Calculated properties

- defect chalcopyrite CdGa2S4 [#82]: DFT-r2SCAN mean atomic volume 22.9 Å3/atom [measured: volume = 22.37 Å³/atom (diffraction)]
- Br2Hg3Se2 [#12]: DFT-PBE mean atomic volume 32.2 Å3/atom [measured: volume = 28.79 Å³/atom (diffraction)]